Q: What does r²SCAN+rVV10 give for ScIn4P5S20 (space group C2) (no spin)?
A: The modulus of elasticity in shear is 14 GPa and the tensile modulus is 35.7 GPa.

Q: What does r2SCAN give for Y2O2S (space group P63/mmc, hexagonal) (remark: without LO-TO splitting)?
A: The ω_max(Γ) is 565 cm-1.

Task: estimate the r2SCAN result for ReYLi2O6 (space group R3, rhombohedral).
Answer: D_calc 5.72 g/cm3, formation energy with respect to competing phases 60 meV/atom and cohesive energy E_c 5.64 eV/atom

Task: estimate the r²SCAN+rVV10, from the optical spectrum result for half-Heusler RuZrSb.
Answer: Drude plasma frequency 4.09 eV

Task: estimate the r2SCAN result for Rh2LaSi2 (space group I4/mmm, tetragonal).
Answer: D_calc 7.55 g/cm3, formation energy with respect to competing phases -61 meV/atom, cohesive energy E_c 5.96 eV/atom and N(E_F) 0.50 per eV per atom

Task: estimate the r2SCAN result for LiAuSn (space group F-43m).
Answer: calculated bandgap energy 0.00 eV

Q: What does r2SCAN give for Bi2Pb2AgPd (space group F222, orthorhombic)?
A: The magnetic moment per atom is 0.00 μB/atom.

Q: What does r2SCAN give for RbLiTe (space group P4/nmm)?
A: The D_calc is 3.74 g/cm3, the formation energy with respect to competing phases is -54 meV/atom and the cohesive energy E_c is 2.79 eV/atom.

Q: What does r2SCAN give for TcAgO3 (space group Pm-3m, cubic)?
A: The volume is 11.4 Å³ per atom.

Task: estimate the r²SCAN+D4 result for ZrCl4 (space group P21/c, monoclinic).
Answer: lowest optical phonon frequency 26 cm-1, highest Γ-point phonon frequency including LO–TO splitting 435 cm-1, total width Δω of the hyperbolic spectral ranges 252 cm-1 and lowest IR-active phonon frequency 26 cm-1

Task: estimate the r2SCAN result for Sc2TiO5 (space group Cmcm).
Answer: high-frequency dielectric constant 4.44, wavenumber of the lowest optical phonon at the Γ point 102 cm-1, highest Γ-point phonon frequency including LO–TO splitting 860 cm-1 and mean polar phonon frequency 231 cm-1

Q: What does HSE06 give for BaCuAs (space group P63/mmc)?
A: The magnetic moment per atom is 0.00 μB/atom.

Q: What does r2SCAN give for Li2Cd3SnSb4 (space group P4/mmm)?
A: The fraction of incident solar radiation absorbed by a flat surface is 13 %, the −Re(ε)/Im(ε) at a wavelength of 633 nm is 2.21, the reflectivity at 633 nm is 87 %, the daylight transmittance at a film thickness of 10 nm is 21 %, the polarization-dependent reflectance difference (633 nm) is 10 points and the plasma frequency anisotropy ω_p,mid/ω_p,max along the principal axes is 1.

Q: What does r2SCAN give for PtFe2Ge (space group F-43m, cubic)?
A: The square root of the Fermi-surface average of v_F² is 6.66 10⁵ m/s and the squared plasma energy (ħω_p)² of the majority spin channel less that of the minority channel is 27.1 eV².

Q: What does PBE give for RhLiSeS (space group P3m1, trigonal)?
A: The magnetic moment per atom is 0.00 μB/atom.

Task: estimate the r²SCAN+rVV10 result for scheelite-type MoPbO4.
Answer: wavenumber of the lowest optical phonon at the Γ point 66 cm-1, highest Γ-point phonon frequency including LO–TO splitting 895 cm-1 and mean polar phonon frequency 93 cm-1

When CrSBr (Pmmn) is measured, the ordered moment is 3.09 μB (for Cr, at 1.8 K, by neutron diffraction, on a powder). When CrSBr (orthorhombic layered van der Waals, Pmmn) is measured, the saturation moment per atom is 0.9167 μB (single crystal, in a saturating field, magnetization).
Task: estimate the r²SCAN+rVV10 result for CrSBr (space group F-43m, cubic).
Answer: maximum on-site magnetic moment 2.81 Bohr magnetons, saturation magnetisation μ_0M_s 0.53 T and magnetic energy difference ΔE = E_other − E_FM (lowest-energy other order) 1 meV per magnetic atom

Task: estimate the r²SCAN+rVV10 result for AuSiP (space group R3m).
Answer: ε(0) 12.9

In experiments on Na2TeO3 (P21/c), the formation enthalpy is -1003 kJ/mol.
Task: estimate the r2SCAN result for Na2TeO3 (space group P21/c, monoclinic).
Answer: E_f -1.63 eV/atom

Q: What does r²SCAN+rVV10 give for InSb2S4Cl (space group C2/m, monoclinic)?
A: The D_calc is 4.45 g/cm3, the formation energy with respect to competing phases is -9 meV/atom and the cohesive energy E_c is 3.35 eV/atom.

Q: What does HSE06 give for ZnInPS (space group Pmn21)?
A: The volume is 22.9 Å³ per atom.

Q: What does rev-vdW-DF2 give for (CF4)(ClF3) (space group Cm)?
A: The magnetic moment per atom is 0.00 μB/atom.

Task: estimate the HSE06 result for AgTaS3 (space group Cmcm).
Answer: calculated bandgap energy 0.30 eV

Task: estimate the r2SCAN result for ThCr2Si2-type Co2SrSi2.
Answer: 300 K resistivity of 8-nm-wide square nanowires calculated with the r²SCAN functional 24.6 uOhm cm

Q: What does r²SCAN+rVV10 give for HoCsS2 (space group P63/mmc, hexagonal)?
A: The volume is 28.2 Å³ per atom.

Task: estimate the r²SCAN+rVV10 result for Cs3Sn2Br9 (space group P3m1).
Answer: calculated bandgap energy 0.89 eV

Q: What does r2SCAN give for CuLa2CsTeSe3 (space group Cmcm, orthorhombic)?
A: The D_calc is 5.41 g/cm3, the formation energy with respect to competing phases is -2 meV/atom and the cohesive energy E_c is 4.55 eV/atom.

As measured, CuI (F-43m) has an electron mass of 0.33 m_e.
Task: estimate the r2SCAN result for CuI (space group C2/m, monoclinic).
Answer: conduction-band effective mass 0.26 m₀

Task: estimate the r2SCAN result for Al2Sr3Ge2 (space group Immm, orthorhombic).
Answer: D_calc 3.87 g/cm3, formation energy with respect to competing phases -55 meV/atom, cohesive energy E_c 3.51 eV/atom and N(E_F) 0.27 per eV per atom

Q: What does PBEsol give for Ga2Pd4YSr (space group P-6m2, hexagonal) (wavelength: 800, thickness: 10)?
A: The lowest plasma energy E_p over electric-field directions is 3.40 eV, the plasma frequency anisotropy ω_p,mid/ω_p,max along the principal axes is 1, the reflectivity at 800 nm is 72 %, the −Re(ε)/Im(ε) at a wavelength of 800 nm is 1.32, the lightness L* is 73 and the a* is 7.

Q: What does HSE06 give for In4RbBr5 (space group P4, tetragonal)?
A: The calculated bandgap energy is 2.34 eV.

Task: estimate the r2SCAN result for Li4RhGe (space group Immm).
Answer: intraband plasma energy at the r2SCAN level 4.66 eV, 300 K resistivity of 8-nm-wide square nanowires calculated with the r²SCAN functional 15.7 uOhm cm, phonon contribution to the resistivity at 77 K (Ziman formula, r2SCAN meta-GGA) 2.23 uOhm cm, temperature coefficient of the phonon-limited resistivity at 300 K in r2SCAN 0.382 % per K, electron transport lifetime τ_tr at 300 K (Drude model, r2SCAN) 13.9 fs and electrical resistivity anisotropy ratio (max/min) 3.71